- (11-20) In2AlP2As surface (space group P3m1), 6.2 Å thick film: GLLB-SC calculated lowest direct bandgap 1.779 eV
- (110) cubic BN surface, 9.0 Å thick film: HSE03 calculated lowest direct bandgap 3.902 eV; vs measured: BN (hexagonal layered, P63/mmc): smallest direct gap 6.36 eV (film, 300 K, photocurrent excitation spectroscopy)
- kawazulite (Bi2Te2Se), nanosheet, 1L: r²SCAN+D3(BJ) calculated lowest direct bandgap 1.476 eV; vs measured: bulk Bi2Te2Se (kawazulite, rhombohedral tetradymite-type, R-3m): band gap 0.3 eV (single crystal, 295 K, infrared reflectance with Kramers-Kronig analysis)
- (110) LiBiI4 surface (space group Imma), 9.4 Å thick film: HSE (remark: doubtful: differences from other cells or methods may come from unequal k-meshes, smearings or other settings) calculated lowest direct bandgap 2.677 eV
- cubic diamond (C), (110) facet, hydrogen-terminated film, 18.9 Å thick: GGA-PBEsol calculated lowest direct bandgap 1.995 eV; vs measured: bulk C (diamond, Fd-3m): smallest direct gap 7.5 eV (approximate)
- (001) TlCl surface (space group Fm-3m), 16.3 Å thick film: PBE0@PBE calculated lowest direct bandgap 4.274 eV; vs measured: bulk TlCl (Pm-3m): smallest direct gap 3.42 eV
- (100) theta-Al2O3 surface, 11.4 Å thick film: HSE06@PBE calculated lowest direct bandgap 6.497 eV; vs measured: bulk Al2O3 (α (corundum), R-3c): band gap 9.0 eV (approximate value)
- β-Ga2Se3: PBE0@PBE calculated lowest direct bandgap 2.668 eV; vs measured: band gap 1.98 eV (β, 300 K, electrical)
- ordered In0.5Al0.5N (space group Pmn21): HSE06@PBE calculated lowest direct bandgap 2.171 eV; vs measured: In0.5Al0.5N (alloy, wurtzite, P63mc): optical gap 2.56 eV (film, sputtered on sapphire, degenerate n-type 10^20-10^21 cm-3, Burstein-Moss shifted)
- (001) InScO3 surface (space group C2/m), 19.9 Å thick film: GGA-PBE calculated lowest direct bandgap 2.642 eV
- ordered InSe0.5S0.5 (space group R3m): DFT-LDA calculated lowest direct bandgap 0.388 eV
- LiSrSb (space group Pnma): PBE0@PBE calculated lowest direct bandgap 1.740 eV
- In3PAsSb (space group P3m1), (11-20) surface, 8.7 Å film: HSE calculated lowest direct bandgap 1.538 eV
- (0001) alpha-quartz SiO2 surface (space group P3121), 10.9 Å thick film: HSE06@PBE calculated lowest direct bandgap 5.642 eV; vs measured: bulk SiO2 (P42/mnm): optical gap 8.75 eV (single crystal, 290 K, optical absorption threshold)
- WSSe (space group P-3m1), sheet, 2 layers: HSE06@PBE calculated lowest direct bandgap 2.313 eV; vs measured: WSSe (alloy, P63/mmc): optical gap 1.77 eV (1 layer, micro-photoluminescence peak)
- (10-10) CdZn2Se3 surface (space group P63mc), 10.6 Å thick film: HSE06@PBE calculated lowest direct bandgap 2.246 eV
- ZnSiN2 (space group P3m1), (11-20) surface, 9.1 Å film: PBEsol+D3(BJ) calculated lowest direct bandgap 1.083 eV
- CaZrS3 (space group Pnma), (010) surface, 7.4 Å film: DFT-LDA calculated lowest direct bandgap 1.309 eV
- 4H-GaSe, nanosheet, 3-layer slab: PBE+D3(BJ) calculated lowest direct bandgap 1.296 eV; vs measured: GaSe (P63mc): band gap 2.3 eV (film, 3 layers, 77 K, scanning tunnelling spectroscopy)
- CaMgH4 (space group P21/m): HSE06+D3(BJ) calculated lowest direct bandgap 4.196 eV
- ferroelectric LiNbO3 (space group R3c), (11-20) surface, 5.2 Å film: r²SCAN calculated lowest direct bandgap 3.918 eV; vs measured: bulk LiNbO3 (R3c): smallest direct gap 4.0 eV (single crystal, 298 K, direct transition)
- (110) rutile MgF2 surface (space group P42/mnm), 13.1 Å thick film: DFT-LDA calculated lowest direct bandgap 5.750 eV; vs measured: bulk MgF2 (P42/mnm): optical gap 11.8 eV (single crystal)
- (010) Au2O3 surface (space group Fdd2), 12.8 Å thick film: HSE06@PBE (remark: doubtful: the step to a band edge, which was taken from another method's bands, may not hold here) calculated lowest direct bandgap 1.184 eV
- Ge2BiSb3Te8 (space group Cm), nanosheet, 1L: rev-vdW-DF2 calculated lowest direct bandgap 0.567 eV